PBE+D3(BJ) gives LaVSe2Te2 in P-6m2 an enthalpy of formation of -0.69 eV/atom.
DFT-LDA predicts that TaSnSe4 in P-3m1 (remark: doubtful: it includes the strain energy of another functional's geometry) has an enthalpy of formation of -0.52 eV/atom.
r2SCAN meta-GGA gives a two-dimensional crystal of indium(III) bromide an enthalpy of formation of -1.15 eV/atom.
TPSS gives ordered MgS0.8Se0.2 in Imm2 (remark: doubtful: it includes the strain energy of another functional's geometry) an enthalpy of formation of -1.46 eV/atom.
GGA-PBEsol gives TiCo in R-3m an enthalpy of formation of -0.10 eV/atom. Experimentally, TiCo (Pm-3m) has a formation enthalpy of -82.6 kJ/mol (298 K, direct synthesis calorimetry).
SevenNet-l3i5 (machine-learned potential) predicts that LaYHf2O7 in Imma has an enthalpy of formation of -3.58 eV/atom.
MACE-MPA-0 (machine-learned potential) gives ordered Ge0.4Si0.6C in R3m an enthalpy of formation of 0.22 eV/atom.
GGA-PBEsol predicts that HgB2ZrO6 in R-3 (remark: doubtful: it includes the strain energy of another functional's geometry) has an enthalpy of formation of -2.34 eV/atom.